Calculated properties

HSE06@PBE predicts that KAgBrI (space group R3m) has a theoretical minimum direct band gap of 3.313 eV.
HSE06@PBE predicts that Pb2ZrSnO6 (space group R3m) (at 2.5 GPa) has a theoretical minimum direct band gap of 4.091 eV.
HSE06@PBE gives BaCdF2Cl2 (space group R-3m) a theoretical minimum direct band gap of 5.083 eV.
HSE06@PBE gives ZnAl6SiN8 (space group Pm) (-0.75% equibiaxial strain in (010)) a theoretical minimum direct band gap of 5.247 eV.
DFT-HSE06 gives an isolated sheet of Hf2S3Se a theoretical minimum direct band gap of 1.774 eV.
GW (G0W0 from PBEsol) predicts that sulfur (S) (space group P3121) has a theoretical minimum direct band gap of 3.302 eV.
DFT-HSE06 gives HfWO5 (space group I4mm) (at p = 20 GPa) a theoretical minimum direct band gap of 2.868 eV.
r²SCAN+rVV10 gives RbSbO2 (space group C2/c) (same cell size and shape as CsSbO2) a theoretical minimum direct band gap of 2.570 eV.
DFT-r2SCAN gives HgCdSSe (space group R3m) (same cell size and shape as PbCdSSe) (remark: doubtful: the gap is so narrow that the bands may be crossed or inverted) a theoretical minimum direct band gap of 0.025 eV.
RPBE gives BaSr2S3 (space group P-3m1) a theoretical minimum direct band gap of 2.869 eV.
HSE06@PBE predicts that Ge2SbBiTe5 (space group P3m1) has a theoretical minimum direct band gap of 0.681 eV.
DFT-HSE06 gives In4HfGeSi2O14 (space group Cm) a theoretical minimum direct band gap of 4.295 eV.
HSEsol gives La2GeSiO7 (space group Cm) a theoretical minimum direct band gap of 6.026 eV.
HSE06@PBE predicts that an isolated sheet of indium monotelluride (InTe) has a theoretical minimum direct band gap of 1.954 eV.
HSEsol predicts that titanium orthosilicate (TiSiO4) (space group Cmmm) (+1.5% equibiaxial strain in (001)) has a theoretical minimum direct band gap of 2.586 eV.
HSE06@PBE gives Ge4SSe2Te (space group Pm) a theoretical minimum direct band gap of 1.121 eV.
HSE06@PBE predicts that sillimanite (Al2SiO5) (+3% equibiaxial strain in (100)) has a theoretical minimum direct band gap of 6.764 eV. As measured, unstrained Al2SiO5 (Pnma) has a band gap of 9.1 eV (single crystal, XPS valence edge plus core-level electron energy loss onset).
GW (G0W0 from PBE) predicts that cubic strontium fluoride (space group Fm-3m) (+1% equibiaxial strain in (110)) has a theoretical minimum direct band gap of 10.26 eV.
r²SCAN+D3(BJ) gives H2SeO4 (space group P212121) (+1% uniaxial deformation along [010]) a theoretical minimum direct band gap of 4.290 eV.
DFT-PBEsol gives YLuO3 (space group R3c) (-1.5% uniaxial deformation along [11-20]) a theoretical minimum direct band gap of 4.298 eV.
DFT-PBEsol gives Na3PAs2Br2 (space group Fmm2) a theoretical minimum direct band gap of 0.852 eV.
DFT-PBEsol gives ZnCdGa4O8 (space group F-43m) (-1.5% equibiaxial strain in (001)) a theoretical minimum direct band gap of 2.032 eV.
GW (G0W0 from PBE) predicts that ZrSSe (space group P3m1) has a theoretical minimum direct band gap of 2.007 eV.
HSE06@PBE gives ZnGePAs (space group I212121) (+2% uniaxial deformation along [010]) a theoretical minimum direct band gap of 1.199 eV.
HSE06@PBE predicts that Al4S3Se3 (space group P2/m) (+1.5% uniaxial deformation along [100]) has a theoretical minimum direct band gap of 1.420 eV.
optB86b-vdW gives chalcopyrite copper gallium telluride (-1.5% uniaxial deformation along [001]) (remark: doubtful: the gap is so narrow that the bands may be crossed or inverted) a theoretical minimum direct band gap of 0.139 eV. Experimentally, unstrained CuGaTe2 (chalcopyrite, I-42d) has a band gap of 1.23 eV.
HSE06@PBE gives GeSiS4 (space group I-4) (+1% equibiaxial strain in (001)) a theoretical minimum direct band gap of 3.743 eV.
HSE06@PBE gives LaYTaNbO8 (space group P2) a theoretical minimum direct band gap of 5.719 eV.
r²SCANh gives Al4PAs2Sb (space group Amm2) a theoretical minimum direct band gap of 1.576 eV.
DFT-PBE gives Sc2Ge2Te5 (space group P-3m1) a theoretical minimum direct band gap of 0.794 eV.
PBE0@PBE gives Sr2HfSnO6 (space group P4/mmm) (at p = 10 GPa) a theoretical minimum direct band gap of 6.185 eV.
HSE03 gives thorutite (thorium titanate) (+2% uniaxial deformation along [001]) a theoretical minimum direct band gap of 4.664 eV.